Computed values

C3 Hf2 Ti1 in Immm by GGA-PBEsol => heat of formation -0.95 eV per atom
Ge1 Mg1 O3 in I4/mcm, under an applied pressure of 2.5 GPa by GGA-PBE => atomic volume 9.8 A^3/atom; vs measured: Ge1 Mg1 O3 (C2/c) at ambient pressure: volume 10.88 Å³/atom (293 K, diffraction)
HfMo2N3 in P-3m1 by LDA => density of states within about 0.2 eV of the Fermi energy 0.490 states/eV per atom
Nb₂CS MAX phase by optB86b-vdW => density of states within about 0.2 eV of the Fermi energy 0.416 states/eV per atom
Au1 La2 Zn1 in P4/mmm, (001) in-plane biaxial strain of +0.8% by GGA-PBE => cell length a 3.825 angstrom, lattice constant c 7.409 angstrom, crystal density 8.277 g cm⁻³, average nearest-neighbor distance ⟨dNN⟩ 3.277 angstrom, smallest first-neighbour distance of zinc 3.276 angstrom, longest Zn bond length in the first coordination shell 3.276 angstrom
Ir1 Os1 S4 in P2/m by GGA-PBE (remark: doubtful: it includes the strain energy of another functional's geometry) => heat of formation -0.27 eV per atom
InAlO3 in P63/mmc, on the lattice of InGaO3 by GW (G0W0 from PBE) => computed band gap Eg 3.49 eV
O5 Sc2 Zn2 in P6₃/mmc, (112̄0) in-plane biaxial strain of -1.5% by GGA-PBEsol => computed band gap Eg 2.48 eV